| Crystal | System | Functional | Lattice constant a [Å] | Lattice constant b [Å] | Lattice constant c [Å] | Density [g/cm³] | Mean distance to the nearest neighbour [Å] | Shortest distance from Si to its first shell of neighbours [Å] | lab value |
|---|---|---|---|---|---|---|---|---|---|
| dehydroxylated pyrophyllite (Al₂Si₄O₁₁) | -1.5% strain applied along the [010] axis | r2SCAN+D3(BJ) | 5.183 | 5.109 | 9.411 | 2.635 | 1.626 | 1.606 | Al2Si4O11 (P-1): a = 5.191 Å (powder X-ray diffraction, on the paper's own axes) |